Calculated properties

2H delafossite CuAlO₂; HSE; calculated band gap 3.52 eV
Cd₂ZnTe₃ (Imm2); PBE0; calculated band gap 2.36 eV
zinc-blende InP (F-43m); HSEsol; calculated band gap 1.38 eV; vs experiment: band gap 1.35 eV (cubic (-43m))
SrCl₂ (Pnnm); r²SCAN; calculated band gap 6.06 eV; vs experiment: SrCl2 (Fm-3m): band gap 7.5 eV (Cl K and L2)
In₂Ga₂NAs₃ (Pm); DFT-LDA; calculated band gap 0.00 eV
Sn2S3Se (P3m1), +3% biaxial strain in the (11-20) plane, other dimensions held; PBEsol+D3(BJ); calculated band gap 0.50 eV
ZnSiN₂ (R3m), (101̄0) in-plane biaxial strain of +3%, no out-of-plane cell relaxation; GGA-PBEsol; calculated band gap 0.39 eV
MgTiO₃ (P4mm); GW (G0W0@PBEsol); calculated band gap 4.57 eV; vs experiment: MgTiO3 (R-3): band gap 3.7 eV (298 K)
ordered W₀.₇₅Mo₀.₂₅S₂ (P6̄m2), +1.5% (0001) biaxial strain; DFT-LDA; calculated band gap 0.61 eV; vs experiment: W0.75Mo0.25S2 (alloy, P63/mmc): band gap 2.27 eV (1 layer, 300 K, scanning tunnelling spectroscopy)
SnS₂ (P6₃/mmc); PBEsol+D3(BJ); calculated band gap 0.00 eV; vs experiment: SnS2 (2H, P-3m1): band gap 2.2 eV (indirect)
2H-GaP, (0001) in-plane biaxial strain of -1.5%, no out-of-plane cell relaxation; TASK; calculated band gap 2.31 eV; vs experiment: GaP (P63mc): band gap 2.19 eV (nanostructure, film, 10 K, photoluminescence excitation)
HfRh3 (Pm-3m), -1.2% biaxial strain in the (001) plane; DFT-LDA; calculated band gap 0.00 eV; vs experiment: unstrained HfRh3 (Cu3Au type, Pm-3m): band gap 0 eV (a metal, no gap)
ordered Sc₀.₇₅In₀.₂₅N (C2/m), +2.25% (001) biaxial strain; GGA-PBEsol; calculated band gap 0.91 eV
ordered Ge₀.₂₅Si₀.₇₅O₂ (C2/m), +0.8% (001) biaxial strain; GGA-PBE; calculated band gap 3.45 eV
ordered Hf₀.₇₅Zr₀.₂₅O₂ (P4̄m2), +2.4% (001) biaxial strain; DFT-LDA; calculated band gap 3.76 eV
WMoS₂Se₂ (P6̄m2); GW (G0W0@PBE) (remark: doubtful); calculated band gap 0.96 eV; vs experiment: WMoS2Se2 (alloy, P63/mmc): optical gap 1.74 eV (nanostructure, UV-Vis absorbance)